Simulation summary

According to PBE0, beta-YDS (#12) has a calculated band gap of 7.37 eV. According to r²SCAN, AcB₆ (#221) has a bulk modulus of 179 GPa. According to r²SCAN+rVV10, Rb₂CdZnH₂Te₂ (#26) has a shear modulus of 15 GPa and a Young's modulus of 37 GPa. At the HSE level, Y6AlGe2S14 (P3) shows a calculated band gap with spin-orbit coupling of 1.93 eV. At the r²SCAN level, the (103) surface of CaPd2Ga2 (I4/mmm) shows a work function of 3.91 eV. According to HSE, LuZn(PO₄)(SO₄) (#119) has a calculated least direct gap of 6.01 eV. According to r²SCAN+rVV10, a (0001)-oriented Ba₂La₂As₃ surface (#166) has a work function of 2.88 eV. At the r²SCAN level, ZnGa₂P₂S (#31) shows a bulk modulus of 83 GPa. According to r²SCAN+rVV10, Cs2CoO2 (I4/mmm) (remark: the magnetic order is undecided) has a largest atomic moment of 2.20 μB, a magnetisation of 0.00 T and a lead of parallel spins over the best other order of 0.0 meV per magnetic atom. According to DD-r²SCANH, hexagonal neodymium(III) hydroxide (remark: 4f levels left out) has a calculated band gap of 7.12 eV. At the r²SCAN level, a (110)-oriented Rb₂BaAu₄ surface (#122) (remark: perhaps lowered by a distortion) shows a surface energy of 0.34 J/m². According to r²SCAN+rVV10, Tl₂LaCl₅ (#62) has a volume of 28.2 Å³ per atom. At the r²SCAN+rVV10 level, a (0001)-oriented Ta₃Mo₁₈Tc₄S₄₇ surface (#143) shows a surface energy of 0.20 J/m². According to r²SCAN, a neutral Ni vacancy in Ni2Si (Pnma) (Ni-rich) has a defect formation energy of 1.17 eV. At the r²SCAN, against HSE06's band edges level, substitutional zinc on the arsenic site (Zn_As) in TaAsO₄ (#33) shows a defect's donor level, below the conduction-band bottom of 3.63 eV, a Zn's acceptor level above the valence-band top of 0.83 eV and a defect's deepest level, from the nearer band edge of 0.83 eV. According to r²SCAN, HfZr₃O₈ (#1) has a net moment of 0.00 μB per atom. At the r²SCAN level, Sr8Ca7PdO16 (Cmcm) shows a density of 4.51 g/cm³, an energy above competing phases of 103 meV/atom and a cohesive energy of 5.30 eV/atom. At the r²SCAN level, Ni2Pd4GaSi5 (Pmn21) shows a density of 7.45 g/cm³, an energy above competing phases of 33 meV/atom, a cohesive energy of 4.83 eV/atom and a states at Fermi level of 0.24 per eV per atom. According to r²SCANh, TiBe₈Ge₇P₁₆ (#81) has an energy of formation of -0.36 eV per atom. At the r²SCAN+rVV10 level, ZnBeTe₂ (#160) shows a shear modulus of 32 GPa and a Young's modulus of 80 GPa. According to HSE, Na2Ca(O2)2 (I-42d) has a volume of 13.6 Å³ per atom. At the HSE06+D3 level, (C3AsN3F8)3(C3AsN3IF7) (P1) shows a calculated least direct gap of 4.22 eV, a calculated band gap with spin-orbit coupling of 4.00 eV, a density of 2.57 g/cm³ and an energy above competing phases of 150 meV/atom. At the GGA-PBEsol level, BaPtAu2Ga4 (P4/mmm) shows a shear modulus of 25 GPa and a Young's modulus of 69 GPa. At the r²SCAN+rVV10, against HSE06's band edges level, substitutional sulfur on the chlorine site (S_Cl) in CuGaCOCl₄ (#2) shows a defect's deepest level, from the nearer band edge of 2.31 eV, a defect's acceptor level, above the valence-band top of 2.31 eV and a defect's classical barrier to capture of 1.94 eV. At the r²SCAN+rVV10 level, Mg₃Pd₂Te₇ (#164) shows a net moment of 0.00 μB per atom. According to HSE06+D3, CsSiBr₃ (#160) has a calculated band gap of 1.48 eV. According to GGA-PBEsol, In₃O₄ (#227) has a bulk modulus of 135 GPa. At the r²SCAN level, Zr7RhInAl (P4/mmm) shows a density of 6.96 g/cm³, an energy above competing phases of 44 meV/atom, a cohesive energy of 5.49 eV/atom and a states at Fermi level of 0.75 per eV per atom. According to HSE, Cu₂Zn₅BeAl₂Se₄S₆ (#21) has an energy of formation of -0.93 eV per atom. At the r²SCAN+U level, nickel orthovanadate (#166) shows a largest atomic moment of 1.69 μB, a magnetisation of 0.00 T and a lead of parallel spins over the best other order of -2 meV per magnetic atom. In the lab, Ni3V2O8 (Cmce) shows an ordered moment of 2.28 μB (single crystal, for Ni, 0.1 K, single-crystal neutron diffraction). According to r²SCAN+rVV10, a (001)-oriented tantalum monosulfide surface (#129) has a surface energy of 0.42 J/m². At the r²SCAN level, a (110)-oriented Lu₄Rh₇Ge₆ surface (#229) shows a surface energy of 1.83 J/m².